Task: estimate the GGA-PBE result for a (111)-oriented surface of Au (14.4 Å film).
Answer: calculated band gap 0.0 eV
Experiment gives bulk Au (Fm-3m) a band gap of 0 eV (a metal, no gap).

Q: What does GGA-PBE give for a (100)-oriented surface of NiCu5 intermetallic (C2/m, #12) (11.4 Å film)?
A: The calculated band gap is 0.0 eV.

Task: estimate the PBE0@PBE result for a (11-20)-oriented surface of lithium niobium bismuth oxide Li2NbBiO6 (R-3, #148) (7.9 Å film).
Answer: calculated band gap 3.1 eV

Q: What does GGA-PBEsol give for InGaAlP3 (P3m1)?
A: The calculated band gap is 1.0 eV.

Task: estimate the optB86b-vdW result for a two-dimensional (2D) nanosheet of SSeW (R3m, #160) (1 layer).
Answer: calculated band gap 1.8 eV
In experiments on SSeW (R3m), the optical gap is 1.77 eV (film, 1 layer, 295 K, micro-photoluminescence peak).

Q: What does HSE06@PBE give for a (010)-oriented surface of indium gallium aluminum arsenide InGa3AlAs5 (Cm, #8) (4.1 Å film)?
A: The calculated band gap is 2.3 eV.

Task: estimate the HSE result for Cd4Se3Te (P-43m, #215).
Answer: calculated band gap 1.3 eV

Q: What does DFT-LDA give for a (11-20)-oriented surface of CN2Ti2V (P3m1, #156) (8.9 Å film)?
A: The calculated band gap is 0.0 eV.

Q: What does HSE give for the magnesium sulfide MgS2 (R-3m, #166)?
A: The calculated band gap is 2.1 eV.

Q: What does GGA-PBE give for a (110)-oriented surface of tantalum vanadium carbide Ta2VC3 (I4/mmm, #139) (4.4 Å film)?
A: The calculated band gap is 0.0 eV.

Task: estimate the HSE06@PBE result for a (11-20)-oriented surface of ilmenite-type LiO3Ta (7.9 Å film).
Answer: calculated band gap 5.9 eV
In the lab, bulk LiO3Ta (R3c) shows a band gap of 4.6 eV.

Q: What does r²SCAN give for InGaAlAs3 (P3m1)?
A: The calculated band gap is 0.6 eV.

Q: What does HSE give for a (010)-oriented surface of ClCsFH (Ima2, #46) (3.4 Å film)?
A: The calculated band gap is 6.2 eV.

Task: estimate the PBE+D3(BJ) result for a two-dimensional (2D) nanosheet of In6SSe5 (Cm, #8) (1 layer).
Answer: calculated band gap 1.7 eV

Task: estimate the HSE06@PBE result for the (110) surface of zinc-blende GaN (F-43m) (9.7 Å film).
Answer: calculated band gap 2.6 eV
Experimentally, bulk GaN (zincblende, F-43m) has a band gap of 3.28 eV.

Task: estimate the GGA-PBE result for the copper nickel rhodium sulfide CuNiRh4S8 (F-43m, #216).
Answer: calculated band gap 0.0 eV

Q: What does GGA-PBEsol give for the (010) surface of Ta2O5 (Pmmn) (19.5 Å film)?
A: The calculated band gap is 0.9 eV.
Experimentally, bulk Ta2O5 (phase not stated) has a band gap of 3.9 eV.

Task: estimate the HSE06@PBE result for a (110)-oriented film of sodium chloride NaCl (about 8 Å thick, with Ag for the outermost Na).
Answer: calculated band gap 3.7 eV

Q: What does GGA-PBE give for the (110) surface of TiMnZnPb (Pmm2) (9.4 Å film) (remark: doubtful)?
A: The calculated band gap is 0.0 eV.

Task: estimate the LAK result for a (10-10)-oriented surface of B4 MgS (13.9 Å film).
Answer: calculated band gap 4.0 eV

Q: What does DFT-LDA give for a (110) film of PbSe (about 9 Å thick)?
A: The calculated band gap is 0.9 eV.

Task: estimate the GGA-PBE result for a (001)-oriented surface of Ge2O6Ti (C2, #5) (17.6 Å film).
Answer: calculated band gap 3.9 eV

Q: What does DFT-LDA give for a two-dimensional (2D) nanosheet of SSb4Se3Te2 (Cm, #8) (1 layer)?
A: The calculated band gap is 0.7 eV.

Q: What does optB86b-vdW give for a sheet of InSbSeTe2 (R3m) (3 layers)?
A: The calculated band gap is 0.0 eV.